Formula; Symmetry; Theory; Average volume per atom [Å3/atom]; observed
BiSbSc2Se6; #8; r2SCAN+D3(BJ); 26; -
Zr2Fe2Cu; C2/c; r2SCAN meta-GGA; 15; -
Fe2SnU2; #127; r2SCAN meta-GGA; 17; volume = 18.34 Å³/atom (diffraction)
ZrPtSi; P63mc; GGA-PBEsol; 17; ZrPtSi (Pnma): volume = 16.17 Å³/atom (295 K, diffraction)
LaYAl2O6; Imm2; MACE-MPA-0 (machine-learned potential); 11; -
In5N3P2; R3m; GGA-PBEsol; 19; -
Y3Ga2Ge2; C2/m; BEEF-vdW; 22; -
FePtTa4; #124; GGA-PBEsol; 16; -
Ag2HgS4Si; #31; MACE-MPA-0 (machine-learned potential); 23; -
C5HfY4; #87; r2SCAN meta-GGA; 15; -
Cu2NiSb2Sn2; #8; PET-OMat-S (machine-learned potential); 20; -
GeO4Sr2; #70; HSE06 hybrid DFT; 16; -
Ni3RhRu; #8; GGA-PBEsol; 12; -
BaCa2SrTe8; #89; PET-MAD-S 1.6 (machine-learned potential); 34; -
Mo5W4Zr; #123; PET-MAD-S 1.6 (machine-learned potential); 16; -
rocksalt AsIn; -; r2SCAN+SOC; 23; AsIn (F-43m): volume = 27.79 Å³/atom (diffraction)
Hf2FeCo6; C2/m; MACE-MPA-0 (machine-learned potential); 13; -
RuZn3; #139; r2SCAN meta-GGA; 13; volume = 13.80 Å³/atom (293 K, diffraction)
AsBiIn2; #122; r2SCAN meta-GGA; 33; -
antiperovskite La3InN; Pm-3m; PET-OMat-S (machine-learned potential); 27; volume = 26.96 Å³/atom (diffraction)
cubic CdSe; #216; DFT-LDA; 27; CdSe (P63mc): volume = 28.05 Å³/atom (diffraction)
MnNi3Se2Te2; #35; GGA-PBEsol; 20; -
rocksalt BiU; -; DFT-LDA; 30; volume = 32.22 Å³/atom (diffraction)
CdSSeTeZn2; #8; HSE06 hybrid DFT; 26; -